{"compound": "Ti₅VO₁₀", "space_group": "Amm2", "method": "r²SCAN", "density of states within about 0.4 eV of the Fermi level [states/eV per atom]": 0.413, "spin polarisation near the Fermi level [%]": 91.31, "largest spin moment on one atom [μB]": 1.768}
{"compound": "V10Sn3Si3", "space_group": "P-62m", "system": "-3.6% biaxial strain in the (10-10) plane", "method": "r²SCAN", "density of states within about 0.4 eV of the Fermi level [states/eV per atom]": 0.690, "mean in-plane stress, positive in tension [GPa]": -8.776}
{"compound": "ordered Sn₀.₅Ge₀.₂₅Si₀.₂₅", "space_group": "Pm", "system": "under +2.4% shear between [010] and [100]", "method": "PBE", "density of states within about 0.4 eV of the Fermi level [states/eV per atom]": 0.096, "energy relative to the unstrained cell [meV/atom]": 1.628, "shear stress [GPa]": 0.762}
{"compound": "Mo6InS8", "space_group": "R-3", "method": "r²SCAN", "density of states within about 0.4 eV of the Fermi level [states/eV per atom]": 0.444}
{"compound": "Li3Ni3TeO8", "space_group": "R-3m", "method": "PBEsol", "density of states within about 0.4 eV of the Fermi level [states/eV per atom]": 0.239, "spin polarisation near the Fermi level [%]": 71.93, "largest spin moment on one atom [μB]": 1.268}
{"compound": "ZrAs2", "space_group": "Pnma", "method": "PBEsol", "density of states within about 0.4 eV of the Fermi level [states/eV per atom]": 0.187}
{"compound": "Zr₃VN₄", "space_group": "Pm-3m", "system": "+0.5% isotropic strain within the (001) plane", "method": "RPBE", "density of states within about 0.4 eV of the Fermi level [states/eV per atom]": 0.257, "largest spin moment on one atom [μB]": 1.962}
{"compound": "AuNiSe₂", "space_group": "Amm2", "method": "PBEsol", "remark": "doubtful", "density of states within about 0.4 eV of the Fermi level [states/eV per atom]": 0.730}
{"compound": "titanium aluminum carbide 312 MAX phase", "system": "under uniaxial strain of +1.5% in the [0001] direction", "method": "PBEsol", "density of states within about 0.4 eV of the Fermi level [states/eV per atom]": 0.330, "energy relative to the unstrained cell [meV/atom]": 2.378, "uniaxial stress, positive in tension [GPa]": 4.195}
{"compound": "PdCrO2", "space_group": "C2/m", "system": "+1% biaxial strain in the (001) plane", "experiment": "PdCrO2 (R-3m): ordered moment = 2.2 μB (for Cr, at 2 K, by neutron diffraction, on a single crystal)", "method": "PBEsol", "density of states within about 0.4 eV of the Fermi level [states/eV per atom]": 0.318, "largest spin moment on one atom [μB]": 2.564, "energy relative to the unstrained cell [meV/atom]": 1.468, "mean in-plane stress, positive in tension [GPa]": 2.505}
{"compound": "MgCuO₂", "space_group": "P4mm", "method": "r2SCAN+rVV10", "remark": "doubtful", "density of states within about 0.4 eV of the Fermi level [states/eV per atom]": 0.208}
{"compound": "RbAu4Ga6", "space_group": "P-6m2", "method": "PBEsol+D3", "density of states within about 0.4 eV of the Fermi level [states/eV per atom]": 0.310}
{"compound": "Mg₁₀TlIn", "space_group": "C2", "method": "RPBE", "density of states within about 0.4 eV of the Fermi level [states/eV per atom]": 0.392}
{"compound": "CaZr₄O₈", "space_group": "R-3m", "system": "constrained to the CaTi₄O₈ lattice", "method": "PBEsol", "density of states within about 0.4 eV of the Fermi level [states/eV per atom]": 0.264}
{"compound": "Co3Ni2Si10", "space_group": "Immm", "method": "MS2", "density of states within about 0.4 eV of the Fermi level [states/eV per atom]": 0.198}
{"compound": "WTiMo₂Te₈", "space_group": "Pmm2", "system": "under uniaxial strain of -1.5% in the [100] direction", "method": "rev-vdW-DF2", "density of states within about 0.4 eV of the Fermi level [states/eV per atom]": 0.458, "energy relative to the unstrained cell [meV/atom]": 1.744, "uniaxial stress, positive in tension [GPa]": -1.149}
{"compound": "Zr₈Mo₄CN₃", "space_group": "P-3m1", "method": "r2SCAN+D3(BJ)-ATM+SOC", "density of states within about 0.4 eV of the Fermi level [states/eV per atom]": 0.893}
{"compound": "LaIr3", "space_group": "R-3m", "system": "+1.6% biaxial strain in the (0001) plane", "method": "optB88-vdW", "remark": "doubtful: the average over energy may be far from the value at the Fermi level itself, and can even change the other way", "density of states within about 0.4 eV of the Fermi level [states/eV per atom]": 0.867}
{"compound": "PbSi₅C₅Sn", "space_group": "Pm", "method": "LDA", "density of states within about 0.4 eV of the Fermi level [states/eV per atom]": 0.178}
{"compound": "Mo₃IrO₈", "space_group": "R-3", "system": "-2.4% isotropic strain within the (0001) plane", "method": "PBE", "density of states within about 0.4 eV of the Fermi level [states/eV per atom]": 0.368, "spin polarisation near the Fermi level [%]": 39.80, "largest spin moment on one atom [μB]": 0.863, "mean in-plane stress, positive in tension [GPa]": -13.59}
{"compound": "HfTa2C3", "space_group": "C2/m", "method": "PBE", "density of states within about 0.4 eV of the Fermi level [states/eV per atom]": 0.282}
{"compound": "NbWMo2S8", "space_group": "Pmm2", "system": "-2% uniaxial strain along [010]", "method": "rev-vdW-DF2", "density of states within about 0.4 eV of the Fermi level [states/eV per atom]": 0.241, "energy relative to the unstrained cell [meV/atom]": 1.808, "uniaxial stress, positive in tension [GPa]": -1.413}
{"compound": "Ta6AlGeC4", "space_group": "P-6m2", "method": "rev-vdW-DF2", "density of states within about 0.4 eV of the Fermi level [states/eV per atom]": 0.320}
{"compound": "HfZrTi₂Si₈", "space_group": "Cm", "method": "LDA", "density of states within about 0.4 eV of the Fermi level [states/eV per atom]": 0.285}